We ran HSE on atokite (SnPd3) (biaxially strained by -3% in the (111) plane) and found that its theoretical electronic band gap is 0.00 eV. When chalcopyrite AlAgS2 is calculated with GGA-PBEsol, the theoretical electronic band gap is 1.83 eV. Experiment gives it a band gap of 3.13 eV (single crystal, room-temperature gap). When Zn3Ag4MgCa2 (P-4m2, No. 115) is calculated with HSE, the theoretical electronic band gap is 0.00 eV. When Al3B4N5As2 (Imm2, No. 44) is calculated with HSE, the theoretical electronic band gap is 0.00 eV. We ran vdW-DF3-opt2 on FeSi (Pm-3m, No. 221) (biaxially strained by +0.5% in the (111) plane) and found that its theoretical electronic band gap is 0.00 eV. Measurements on unstrained FeSi (B20, P213) find a band gap of 0.05 eV (at low temperature, approximate). We ran DD-RSH-CAM on NbTlNa2O4 (I-42m, No. 121) (biaxially strained by +1% in the (110) plane) and found that its theoretical electronic band gap is 5.67 eV. When Al4GaIn3SbAs7 (Pm, No. 6) (+3.6% biaxial strain parallel to (100), zero out-of-plane strain) is calculated with HSE, the theoretical electronic band gap is 0.52 eV. When In4Pt4Co4Zr3Hf (P-43m, No. 215) (parallel (FM) spin order) is calculated with WC, the theoretical electronic band gap is 0.00 eV. We ran GGA-PBEsol on FeUAs2 (P4/nmm, No. 129) (+1% [100] uniaxial strain) and found that its theoretical electronic band gap is 0.00 eV. We ran HSE06+D3(BJ) on Ta3SBr7 (Cm, No. 8) (+3% [010] uniaxial strain, lateral dimensions fixed) and found that its theoretical electronic band gap is 1.60 eV. When CoFeMn2C4 (I-4, No. 82) is calculated with LDA, the theoretical electronic band gap is 0.00 eV. We ran r2SCAN-L on Lu2Cr2C3 (C2/m) (+1.6% biaxial strain in the (100) plane) and found that its theoretical electronic band gap is 0.00 eV. We ran HSE on GaZnCuSe3 (P1, No. 1) (Cm configuration, 71% heteroatomic pairs) and found that its theoretical electronic band gap is 1.21 eV. We ran PBEsol+SOC on pyrite-type MgTe2 and found that its theoretical electronic band gap is 0.91 eV. We ran HSE06+D3(BJ) on C7H5F2NO (P2_1, No. 4) (P = 6 GPa) and found that its theoretical electronic band gap is 4.27 eV. We ran rev-vdW-DF2 on Ag5Y2Si2 (P4/mmm, No. 123) and found that its theoretical electronic band gap is 0.00 eV. When Mo2Lu2C3 (C2/m, No. 12) (biaxially strained by -1.5% in the (001) plane) is calculated with OFR2, the theoretical electronic band gap is 0.00 eV. When PtRu6Rh (P-6m2, No. 187) is calculated with rVV10, the theoretical electronic band gap is 0.00 eV. When V2Ti2CN3 (Cmmm, No. 65) (+3.6% [001] uniaxial strain, lateral dimensions fixed) is calculated with r²SCAN, the theoretical electronic band gap is 0.00 eV. When BiInSb2Te6 (C2) (Imm2 order with 67% unlike pairs) is calculated with HSE, the theoretical electronic band gap is 0.00 eV. We ran DD-RSH-CAM on C22H12Se4 (P-1, No. 2) (using the C22H12S4 cell parameters) and found that its theoretical electronic band gap is 2.75 eV. We ran GGA-PBEsol on chalcopyrite CdSiP2 and found that its theoretical electronic band gap is 1.24 eV. As measured, CdSiP2 (I-42d) has a band gap of 2.2 eV (chalcopyrite, 298 K). When Ni2FeB (Pnma, No. 62) (+1.5% biaxial strain parallel to (001), zero out-of-plane strain) is calculated with LDA, the theoretical electronic band gap is 0.00 eV. When V2Ca3O8 (C2/m, No. 12) (-2.25% [010] uniaxial strain, lateral dimensions fixed) is calculated with r²SCAN, the theoretical electronic band gap is 3.85 eV. When unstrained V2Ca3O8 (R3c) is measured, the optical gap is 3.55 eV (powder, UV-vis diffuse reflectance onset).